{"compound": "c-BP", "experiment": "bulk modulus 174 GPa (zinc blende, powder, 300 K, XRD in diamond anvil cell)", "method": "PBE", "compression modulus [GPa]": 162}
{"compound": "Cs2FCl", "space_group": "R-3m, #166", "method": "vdW-DF-cx", "average volume per atom [Å³ per atom]": 33}
{"compound": "YNi2Si2", "space_group": "I4/mmm, #139", "system": "[001] axis strained uniaxially by +1%", "method": "PBEsol", "N(E) within ~0.2 eV of E_F [states/eV per atom]": 0.642, "strain energy per atom [meV per atom]": 0.882, "σ (uniaxial, tension positive) [GPa]": 1.581}
{"compound": "CsMnBi", "space_group": "P4/nmm, #129", "system": "constrained to the RbMnBi lattice", "method": "r2SCAN", "average nearest-neighbour interatomic distance [Å]": 3.168, "average distance from the Cs site to its 8 nearest neighbors [Å]": 3.853}
{"compound": "Y3GaN4", "space_group": "Pm-3m, #221", "method": "PBE", "calculated band gap [eV]": 0.0}
{"compound": "HfPdSe4", "space_group": "P2/m, #10", "system": "constrained to the HfPdTe4 lattice", "method": "r²SCAN+rVV10", "average nearest-neighbour interatomic distance [Å]": 2.622, "average distance from the Se site to its 3 nearest neighbors [Å]": 2.667}
{"compound": "H4FePtO4", "space_group": "P2/m, #10", "method": "optB86b-vdW", "remark": "doubtful: it includes the strain energy of another functional's geometry", "ΔE_f [eV per atom]": -0.7}
{"compound": "HfTi3Si4", "space_group": "Pmmn", "method": "LDA", "remark": "doubtful: it includes the strain energy of another functional's geometry", "ΔE_f [eV per atom]": -0.6}
{"compound": "anti-CdCl2-type Cs2O", "system": "-2.4% (0001) biaxial strain", "method": "MS2", "effective mass of electrons [m_0]": 0.41}
{"compound": "Tb2Y4Ni2Ga", "space_group": "Immm", "method": "PBE", "remark": "4f levels left out", "calculated E_g sampled on the k-grid (possibly larger than the full-zone gap, set to 0 when less than 0.1 eV) [eV]": 0.00}
{"compound": "Hf3C2", "space_group": "P63/mmc, #194", "system": "P = 6 GPa", "method": "r2SCAN", "average volume per atom [Å³ per atom]": 15}
{"compound": "CaSnCl4", "space_group": "P4/nmm", "method": "PET-OMAD-S (machine-learned potential)", "remark": "doubtful: it includes the strain energy of another functional's geometry", "ΔE_f [eV per atom]": -1.6}
{"compound": "Ru2CoRh", "space_group": "Pmm2, #25", "method": "r2SCAN", "remark": "not the ground state", "net spin moment [μB/atom]": 0.5}
{"compound": "VNbS4", "system": "2D form, uniaxial strain of +1% parallel to the shortest primitive vector", "method": "WC", "calculated band gap [eV]": 0.0}
{"compound": "Ta6C2N", "space_group": "P312, #149", "system": "-0.75% (0001) biaxial strain", "method": "PBE", "N(E) within ~0.2 eV of E_F [states/eV per atom]": 0.305, "strain energy per atom [meV per atom]": 2.315, "mean biaxial stress (tension positive) [GPa]": -3.752}
{"compound": "Ta2MoHg", "space_group": "Fm-3m, #225", "system": "P = 8 GPa", "method": "PET-OMat-S (machine-learned potential)", "average volume per atom [Å³ per atom]": 17}
{"compound": "AlGa5N6", "space_group": "Cm, #8", "method": "GFN1-xTB (tight binding)", "elastic-constant Debye temperature T_D [K]": 459.2}
{"compound": "ordered In0.5Ga0.5Se0.5Te0.5", "system": "2D form", "method": "SCAN", "remark": "doubtful", "ionization energy [eV]": 5.1}
{"compound": "HfMoTi2O8", "space_group": "P422, #89", "method": "MACE-MPA-0 (machine-learned potential)", "average volume per atom [Å³ per atom]": 11}
{"compound": "ordered As0.5P1.5Ga0.5Al0.5", "space_group": "P3m1, #156", "method": "PET-OMat-S (machine-learned potential)", "remark": "without LO-TO splitting", "highest-frequency Γ mode without LO–TO splitting [cm⁻¹]": 439}
{"compound": "ZnGa2Te4", "space_group": "Aem2, #39", "experiment": "ZnGa2Te4 (phase not stated): band gap 1.35 eV (298 K, structure uncertain)", "method": "PBEsol", "calculated band gap [eV]": 0.8}
{"compound": "SrHfP2", "space_group": "R-3m", "system": "at 0.5 GPa", "method": "PBEsol", "calculated band gap [eV]": 0.0}
{"compound": "Ga3PSb2", "space_group": "P3m1, #156", "system": "[11-20] axis strained uniaxially by +1%", "method": "PBEsol", "average volume per atom [Å³ per atom]": 26}
{"compound": "ScIn2AlN4", "space_group": "P-42m", "method": "r2SCAN", "elastic stiffness c33 [GPa]": 190.9, "elastic stiffness c44 [GPa]": 91.57, "isotropic Poisson ratio (VRH)": 0.325, "isotropic aggregate V_P [km s⁻¹]": 6.697, "transverse acoustic velocity v_T in polycrystalline form [km s⁻¹]": 3.411, "elastic-constant Debye temperature T_D [K]": 473.9}
{"compound": "Al2AsSb", "space_group": "Pmn21", "system": "-3% uniaxial strain along [010]", "method": "PBEsol", "hole effective mass m_h* harmonically averaged over directions [m_0]": 0.309, "strain energy per atom [meV per atom]": 7.011, "σ (uniaxial, tension positive) [GPa]": -2.897}
{"compound": "Ag2CO3", "space_group": "C2/m", "experiment": "Ag2CO3 (P21/m): density 6077 kg/m³, or 6.077 g/cm³ (298 K)", "method": "PBE", "crystallographic density D_x [g/cm^3]": 5.443, "average nearest-neighbour interatomic distance [Å]": 1.699, "unit-cell parameter a [Å]": 9.270, "unit-cell edge length b [Å]": 5.173, "lattice parameter c [Å]": 7.370, "conventional-cell β [deg]": 107.8}
{"compound": "VTi3Si4", "space_group": "Pmmm", "system": "-0.5% biaxial strain in the (001) plane", "method": "PBEsol", "N(E) within ~0.2 eV of E_F [states/eV per atom]": 0.618, "strain energy per atom [meV per atom]": 0.400, "mean biaxial stress (tension positive) [GPa]": -1.016}
{"compound": "Y2Cr2Al2O9", "space_group": "Pbam, #55", "method": "PBE+U", "unit-cell parameter a [Å]": 7.422, "unit-cell edge length b [Å]": 8.540, "lattice parameter c [Å]": 5.910}
{"compound": "Sc2YN3", "space_group": "P-3m1, #164", "method": "SevenNet-l3i5 (machine-learned potential)", "elastic stiffness c44 [GPa]": 119.8, "isotropic Poisson ratio (VRH)": 0.218, "isotropic aggregate V_P [km s⁻¹]": 8.341, "transverse acoustic velocity v_T in polycrystalline form [km s⁻¹]": 5.008, "elastic-constant Debye temperature T_D [K]": 708.5}
{"compound": "TiSn2S4Se2", "system": "sheet", "method": "PBE", "remark": "doubtful: the gap is so narrow that the bands may be inverted", "effective mass of electrons [m_0]": 0.84}
{"compound": "α-MnSO4", "system": "FM state", "experiment": "MnSO4 (Cmcm): a = 5.267, b = 8.046, c = 6.848 Å (diffraction, on the paper's own axes); MnSO4 (α, Cmcm): density 3.47 g/cm³ (X-ray density, from lattice constants)", "method": "r2SCAN", "unit-cell parameter a [Å]": 5.280, "unit-cell edge length b [Å]": 8.050, "crystallographic density D_x [g/cm^3]": 3.480, "average nearest-neighbour interatomic distance [Å]": 1.577}
{"compound": "ScHS2", "space_group": "Cmc21", "system": "+1.5% biaxial strain in the (010) plane", "method": "PET-OMat-S+D3(BJ) (machine-learned potential)", "strain energy per atom [meV per atom]": 2.762, "mean biaxial stress (tension positive) [GPa]": 1.575}